Calculated properties

Q: What does LC-ωPBE give for Ga2Te2Se (I41md)?
A: The calculated band gap E_g is 6.15 eV.
In experiments on Ga2Te2Se (defect zincblende with ordered vacancy planes, F-43m), the band gap is 1.22 eV (optical transmission and reflectance).

Task: estimate the HSE12 result for the Hf-Ag-Zn compound HfAgZn4 (P4/mmm, No. 123).
Answer: calculated band gap E_g 0.00 eV

Q: What does DD-RSH-CAM give for the silver gallium selenide AgGaSe2 (P4_2/m, No. 84)?
A: The calculated band gap E_g is 4.05 eV.
Measurements on AgGaSe2 (I-42d) find a band gap of 1.8 eV (powder, optical band gap).

Task: estimate the revM06 result for RbBiO2 (C2/c).
Answer: calculated band gap E_g 4.78 eV